Mo2SSeTe2 [R3m], +1.2% biaxial strain in the (0001) plane by DFT (LDA) → calculated direct band gap 0.888 eV
ScAlTa$_2$O$_8$ [P2/m, No. 10] by DFT-PBEsol → calculated direct band gap 2.273 eV
ordered Pb$_2$CdS$_{1.5}$Se$_{1.5}$ [C2/m, No. 12], uniaxial strain ε = +0.75% along [010] by DFT-HSE06 → calculated direct band gap 1.129 eV, strain-induced change in total energy 0.315 meV/atom, longitudinal stress in uniaxial tension (+) or compression (−) 0.519 GPa
AlB$_3$N$_4$ [P$\bar{4}$m2, No. 115], pressure: 3 GPa by LDA (VWN) → calculated direct band gap 3.384 eV
ordered PbS$_{0.5}$Se$_{0.5}$ [C2/m, No. 12] by HSE12s → calculated direct band gap 0.735 eV; vs observed: PbS0.5Se0.5 (alloy, Fm-3m): band gap = 0.33 eV (300 K)
rhombohedral perovskite potassium niobium oxide by DFT-HSE06 → calculated direct band gap 4.578 eV
SnGeSiO6 [P312], -4.5% biaxial strain in the (0001) plane, other dimensions held by DD-r2SCANH → calculated direct band gap 7.599 eV
Rb$_2$AuCuTe$_2$ [C2/m, No. 12] by PBEsol+D3(BJ) → calculated direct band gap 1.113 eV
Al$_2$Se$_2$Te [I4$_1$md, No. 109] by DD-r2SCANH → calculated direct band gap 3.958 eV
Mg$_3$SnTe$_4$ [R$\bar{3}$m, No. 166] by HSEsol → calculated direct band gap 1.559 eV
Li2O [Fm-3m] by optB88-vdW → calculated direct band gap 5.401 eV
MgZnPbSnS$_4$ [P2/m, No. 10], +2.4% [010] uniaxial strain, lateral dimensions fixed by SCAN0 → calculated direct band gap 1.511 eV
YGaF$_6$ [Fm$\bar{3}$m, No. 225], biaxially strained by -1% in the (001) plane by TASK → calculated direct band gap 10.32 eV
scheelite strontium tungsten oxide [I4$_1$/a, No. 88], uniaxial strain ε = -1.6% along [110] by SCAN0 → calculated direct band gap 7.088 eV
YScInN3 [I4mm], +1.6% biaxial strain in the (001) plane, other dimensions held by DSH → calculated direct band gap 1.955 eV
NaH3N3C3O3Cl [R3m] by DFT-HSE06 → calculated direct band gap 6.396 eV
La2AlInO6 [R-3] by CAM-B3LYP → calculated direct band gap 9.286 eV
ordered In$_{0.2}$Ga$_{0.8}$P [Imm2, No. 44], constrained to the InGa$_4$As$_5$ lattice by DFT-HSE06 → calculated direct band gap 1.427 eV
Al2Tl2SSe3 [P3m1] by GW (G0W0 from HSE06) → calculated direct band gap 2.045 eV
SnGeS$_3$ [R$\bar{3}$, No. 148] by M05-2X → calculated direct band gap 2.743 eV; vs observed: SnGeS3 (P21/c): band gap = 2.23 eV
Li$_2$MgGeTe$_4$ [I$\bar{4}$, No. 82], ε$_{biax}$ = +2% in the (001) plane, all other strains zero by DFT-HSE06 → calculated direct band gap 2.130 eV
wurtzite zinc telluride [P6$_3$mc, No. 186], biaxially strained by +1.5% in the (10$\bar{1}$0) plane by DFT-HSE06 → calculated direct band gap 2.057 eV; vs observed: ZnTe (P63mc): band gap = 2.3 eV (nanostructure, micro-photoluminescence of single nanowires at room temperature)
In$_3$Al$_3$P$_5$As [Cm, No. 8] by vdW-DF3-opt1 → calculated direct band gap 1.417 eV
ordered LiIn$_{0.5}$Ga$_{0.5}$Se$_2$ [I$\bar{4}$, No. 82], pressure: 3 GPa by optB88-vdW → calculated direct band gap 1.839 eV
GaAl7As8 [P3m1] by DFT-HSE06 → calculated direct band gap 2.092 eV
dimagnesium titanate (Mg$_2$TiO$_4$) [C2/m, No. 12], constrained to the Mg$_2$ZrO$_4$ lattice by DFT-HSE06 → calculated direct band gap 4.094 eV
trimagnesium dinitride (Mg$_3$N$_2$) [P6$_3$/mmc, No. 194] by PBEsol+D3(BJ) → calculated direct band gap 1.385 eV; vs observed: Mg3N2 (Ia-3): band gap = 2.8 eV
zinc-blende Si$_{0.5}$Ge$_{0.5}$, pressure: 1.5 GPa by DFT-HSE06 → calculated direct band gap 2.808 eV
ordered CaZn$_{1.5}$Cd$_{0.5}$SeTe$_2$ [C2, No. 5] by DD-r2SCANH → calculated direct band gap 2.304 eV
Na2CuPS4 [I-4] by DFT-HSE06 → calculated direct band gap 3.480 eV, hole conductivity effective mass (directional harmonic mean) 1.575 mₑ
Tl3In2Cl2Br3 [Cm], +2.4% biaxial strain in the (001) plane by MVS → calculated direct band gap 2.016 eV
ordered Mg$_{0.5}$Zn$_{0.5}$SnP$_{1.5}$Sb$_{0.5}$ [P1, No. 1] by PBE0 → calculated direct band gap 1.878 eV